r²SCAN+rVV10 gives the (010) facet of Ga6P5Sb in Cm (5.9 Å film) a surface energy of 1.11 J m⁻².

AM05 predicts that the point defect In_Mg (site 1 of 3) in MgTe (magnesium telluride) in R3m (1 in 21) (remark: doubtful: the moment doesn't fit the electron count, so bands are partly filled on this k-mesh) has a total spin moment per cell of 0.749 μ_B and a largest atomic spin magnetic moment of 0.171 μ_B.

r2SCAN gives the (001) surface of W2Mo13 in P-1 (12.8 Å film) (remark: doubtful: a label or description may not fit the structure that was computed) a surface energy of 3.60 J m⁻².

r2SCAN predicts that the point defect V_Zr^{×} (14-fold site) in PtZr3N in Cmcm (30-atom cell, from the pure elements) has a defect formation energy of 3.97 eV.

r2SCAN gives the (11-20) facet of NiSiP2 in P3m1 (8.6 Å film) a surface energy of 1.01 J m⁻².

r2SCAN gives L10 CuAu in P4/mmm (remark: doubtful: the k-mesh, or the interpolation on it, may be too coarse) a lattice constant a of 2.853 Å and a lattice parameter c of 3.576 Å. Measurements on CuAu (P4/mmm) find a = 2.8, c = 3.67 Å (diffraction).

PBEsol gives KHS (potassium hydrosulfide) in R3m a volume per atom of 22.3 A^3/atom.

HSE06 gives the point defect H_i^{×} in Bi2Ba2S5 in C2/m (36-atom cell) a calculated max. energy gap near E_F of 1.897 eV and a calculated energy gap between occupied and unoccupied states of 0.000 eV.